Calculated properties

Q: What does DFT (PBEsol) give for BeHg<sub>2</sub>Te<sub>3</sub> (Cmc2<sub>1</sub>)?
A: The calculated bandgap is 0.4 eV.

Task: estimate the HSE12s+SOC result for ordered Ta<sub>2</sub>W<sub>0.5</sub>Mo<sub>0.5</sub>Cu (Amm2).
Answer: calculated bandgap 0.0 eV

Task: estimate the HSE06 hybrid DFT result for AlGaSe5 (I-4) (at 2 GPa).
Answer: calculated bandgap 2.3 eV

Q: What does SCAN+rVV10 give for LaScPt2Ga2 (P-3m1)?
A: The calculated bandgap is 0.0 eV.

Q: What does HSE06 hybrid DFT give for RhAsTe (Pca2<sub>1</sub>)?
A: The calculated bandgap is 0.9 eV.

Q: What does HSEsol give for Pt<sub>2</sub>Ge (I4/mmm)?
A: The calculated bandgap is 0.0 eV.

Task: estimate the SCAN result for SrNiF<sub>6</sub> (R-3m).
Answer: calculated bandgap 2.1 eV

Task: estimate the r2SCAN meta-GGA result for Li4Be4AsP3 (Imm2).
Answer: calculated bandgap 1.7 eV

Q: What does r2SCAN meta-GGA give for Na<sub>2</sub>La<sub>4</sub>Ta<sub>2</sub>S<sub>11</sub>O (P1) (under 3 GPa)?
A: The calculated bandgap is 1.6 eV.

Task: estimate the HSE06 hybrid DFT result for GaAlB2N4 (R3m) (-0.5% biaxial strain in the (0001) plane).
Answer: calculated bandgap 4.0 eV

Q: What does DFT (PBEsol) give for SnTiO<sub>3</sub> (P2<sub>1</sub>/m) (lattice fixed to that of PbTiO<sub>3</sub>)?
A: The calculated bandgap is 2.1 eV.
In the lab, unstrained SnTiO3 (R-3) shows a band gap of 1.82 eV (powder, diffuse reflectance).

Task: estimate the r2SCAN meta-GGA result for ordered Rb<sub>0.8</sub>K<sub>0.2</sub>H (R-3m) (lattice fixed to that of Cs<sub>4</sub>KH<sub>5</sub>).
Answer: calculated bandgap 3.4 eV

Q: What does evGW0@r²SCAN give for ScBS<sub>3</sub> (C2/m)?
A: The calculated bandgap is 2.4 eV.

Q: What does SCAN+rVV10 give for BaYPt<sub>2</sub> (Amm2)?
A: The calculated bandgap is 0.0 eV.

Q: What does DFT-LDA give for Ni2B (I4/mcm) (at 3 GPa)?
A: The calculated bandgap is 0.0 eV.
When Ni2B (I4/mcm) at ambient pressure is measured, the band gap is 0 eV (metallic, no gap).

Task: estimate the WC result for NbVPt8 (Cmmm).
Answer: calculated bandgap 0.0 eV

Task: estimate the HSE12+SOC result for HfPtNiZn (F-43m) ((111)-plane biaxial strain: -1%).
Answer: calculated bandgap 0.0 eV

Q: What does HSE06 hybrid DFT give for Cs<sub>2</sub>Li<sub>2</sub>HfSe<sub>4</sub> (C222)?
A: The calculated bandgap is 3.5 eV.

Task: estimate the rVV10 result for WZrS2Se2 (P3m1) (using the WVS2Se2 cell parameters).
Answer: calculated bandgap 0.0 eV

Q: What does DFT-LDA give for MoNbS2Se2 (P-6m2)?
A: The calculated bandgap is 0.0 eV.

Q: What does DD-RSH-CAM give for cubic perovskite KZnF<sub>3</sub>?
A: The calculated bandgap is 10.5 eV.

Q: What does HSE06 hybrid DFT give for Pd8TeS (P-4) (-1.6% biaxial strain in the (001) plane)?
A: The calculated bandgap is 0.0 eV.

Q: What does r²SCANh give for SiTe<sub>2</sub> (I-42d)?
A: The calculated bandgap is 1.8 eV.

Task: estimate the MS-B86bl result for BaSrYAsO<sub>6</sub> (F-43m).
Answer: calculated bandgap 3.7 eV

Q: What does MVS give for Al<sub>3</sub>NPAs (Imm2)?
A: The calculated bandgap is 1.2 eV.

Task: estimate the DFT-LDA result for Li<sub>2</sub>MgGeTe<sub>4</sub> (I-4) ((001)-plane biaxial strain: +2%).
Answer: calculated bandgap 1.0 eV

Task: estimate the GAM result for ordered In<sub>0.4</sub>Ga<sub>0.2</sub>Al<sub>0.4</sub>Sb (R3m) (under 1 GPa).
Answer: calculated bandgap 0.0 eV

Q: What does PBE0 give for ordered Sn<sub>0.1</sub>Ge<sub>0.3</sub>Si<sub>0.6</sub> (I-4m2) (uniaxially strained by -1% along [110])?
A: The calculated bandgap is 1.5 eV.

Task: estimate the HSE06 hybrid DFT result for TaHfMoRh (P4mm) (lattice fixed to that of TaNbMoRh).
Answer: calculated bandgap 0.0 eV

Task: estimate the HISS result for MgSiO<sub>3</sub> post-perovskite (sheared by +2.25% between the [010] and [100] axes).
Answer: calculated bandgap 8.6 eV
Experimentally, unstrained MgSiO3 (enstatite, Pbca) has a band gap of 8.8 eV (300 K, normal-incidence specular reflectance).

Q: What does HSE06 hybrid DFT give for Sc5AlN6 (P2/m)?
A: The calculated bandgap is 1.2 eV.

Q: What does PBEsol+D3(BJ) give for ordered Cd<sub>0.25</sub>Zn<sub>0.75</sub>S (R3m)?
A: The calculated bandgap is 1.4 eV.
In experiments on Cd0.25Zn0.75S (alloy, P63mc), the band gap is 3.2 eV (film, optical absorption).